First-principles data

SrO (Fm-3m), on the lattice of BaO
functional: PBE
B0: 25 GPa
experimental value: unstrained SrO (halite, Fm-3m): bulk modulus = 91 GPa (298 K, isothermal)

CaCdI4 (C2/m, #12)
functional: PET-OMat-S+D3(BJ) (machine-learned potential)
remark: without LO-TO splitting
highest optical phonon frequency at Γ: 201 cm^-1

Sr2ScTaO6 (P4/mmm, #123)
functional: MACE-MPA-0 (machine-learned potential)
Hill shear modulus: 88.26 GPa
E_Hill: 222.0 GPa
elastic tensor component C11: 318.4 GPa
elastic tensor component C12: 80.98 GPa
elastic tensor component C13: 75.31 GPa
elastic tensor component C33: 278.4 GPa

Zr3MoSe4Te4 (P3m1)
functional: rev-vdW-DF2
DOS near EF (about ±0.4 eV): 0.500 states/eV per atom

Ge3Si (P3m1, #156), sheared by +4.5% between the [0001] and [11-20] axes
functional: Tersoff (force field)
remark: without LO-TO splitting
highest optical phonon frequency at Γ: 435 cm^-1

TiWO5 (I4mm, #107), lattice parameters set to SnWO5 values
functional: HSE06
calculated band-gap energy: 1.88 eV

Mo2VSnS8 (P-6m2, #187)
functional: HSEsol
calculated band-gap energy: 0.00 eV

WMoN2 (P3m1, #156), biaxial ε∥ = -1%, (0001) plane
functional: RPBE
DOS near EF (about ±0.2 eV): 0.351 states/eV per atom

PtHgIn (P3m1), P3m1 order with 67% unlike pairs
functional: optB88-vdW
atomic volume: 23.2 Å^3/atom

Pt3Ni3Pb2 (P-4m2, #115)
functional: PBEsol
atomic volume: 15.2 Å^3/atom

delafossite CuAlO2 (R-3m, #166)
functional: PBEsol
atomic volume: 9.9 Å^3/atom
experimental value: volume = 10.04 Å³/atom (diffraction)

Al2AsP (P3m1, #156)
functional: PBE+D3
formation energy: -0.55 eV atom⁻¹

HfZrS4, isolated sheet, biaxial strain ε∥ = +3%
functional: PBE
ionization energy: 6.55 eV

In2SSe2 (P-6m2, #187)
functional: MACE-MPA-0 (machine-learned potential)
minimum optical phonon frequency ω_min at the Γ point (imaginary modes negative): -121.7 cm^-1

YBiCr2O6 (R3, #146), ε_biax = +3.6% in the (0001) plane, all other strains zero
functional: BLYP
calculated band-gap energy: 1.12 eV

AlSb (Cmcm, #63)
functional: PBE
remark: without LO-TO splitting
highest optical phonon frequency at Γ: 242 cm^-1
experimental value: AlSb (F-43m): highest zone-centre phonon = 319 cm⁻¹ (infrared reststrahlen reflectivity)

NbWS2Se2, isolated sheet, biaxial strain ε∥ = +1.5%
functional: LDA
DOS near EF (about ±0.2 eV): 0.487 states/eV per atom

SbP, isolated sheet, biaxial strain ε∥ = +1.5%
functional: revPBE+SOC
remark: doubtful
ionization energy: 4.23 eV

Y2TeO6 (R-3, #148)
functional: MACE-MPA-0 (machine-learned potential)
atomic volume: 17.7 Å^3/atom
experimental value: Y2TeO6 (P212121): volume = 13.08 Å³/atom (293 K, diffraction)

theta-Al2O3, +4.5% [010] uniaxial strain, lateral dimensions fixed
functional: PBE
calculated minimum vertical band gap: 4.203 eV
experimental value: unstrained Al2O3 (R-3c): band gap = 9.0 eV

Sc2AlN3 (P-3m1, #164), uniaxial strain ∥ [1-100]: +3%
functional: rSCAN
atomic volume: 10.5 Å^3/atom

GeSi4 (R-3m, #166), sheared by +1.8% between the [11-20] and [1-100] axes
functional: PBEsol
energy relative to the unstrained structure: 1.321 meV atom⁻¹
shear stress: 1.144 GPa

Li3SbO4 (I4/mmm, #139), biaxial ε∥ = +2.4%, (001) plane
functional: vdW-DF-cx
atomic volume: 9.9 Å^3/atom
experimental value: unstrained Li3SbO4 (P2/c): volume = 9.49 Å³/atom (293 K, diffraction)

TiMoCSn (Pmm2, #25)
functional: PBE
DOS near EF (about ±0.2 eV): 1.123 states/eV per atom
average Fermi velocity: 2.295 10⁵ m/s